compound & symmetry & experiment & functional & enthalpy of formation [eV/atom] \\
\hline
O$_4$SiZn$_2$ & R$\bar{3}$, #148 & formation enthalpy = -1643 kJ/mol (298 K, Kubaschewski's thermochemical tables) & BEEF-vdW, with its ensemble's spread & -2.06 \\